Calculated properties

Task: estimate the DFT-HSE06 result for Sr2LuFeO6 in Fm-3m (remark: not the ground state; doubtful: two programs disagree under PBEsol).
Answer: calculated E_gap 2.1 eV

Q: What does DFT (LDA) give for InGa2BAs4 in Pm?
A: The calculated E_gap is 0.0 eV.

Task: estimate the DD-PBE0 result for Cd2MgS2Te in I-4m2.
Answer: calculated E_gap 2.0 eV

Task: estimate the DD-RSH-CAM result for ThNF in R-3m (under biaxial strain of +2.25% in the (0001) plane, other dimensions fixed).
Answer: calculated E_gap 4.3 eV
In the lab, unstrained ThNF (R-3m) shows a band gap of 3.0 eV (approximate experimental value).

Task: estimate the DFT-r2SCAN result for ordered Cd0.25Hg0.75Te in I-42m (sheared by +4.5% between the [001] and [110] axes) (remark: doubtful: the gap is so narrow that the bands may be crossed or inverted).
Answer: calculated E_gap 0.0 eV

Task: estimate the DFT-HSE06 result for MgHg3TeSe3 in Cm.
Answer: calculated E_gap 0.7 eV

Q: What does DFT (LDA) give for NOClF4 in I4cm?
A: The calculated E_gap is 2.1 eV.

Q: What does DFT-HSE06 give for Hf2Si in I4/mcm (uniaxial strain ∥ [110]: +2%, transverse dimensions constant)?
A: The calculated E_gap is 0.0 eV.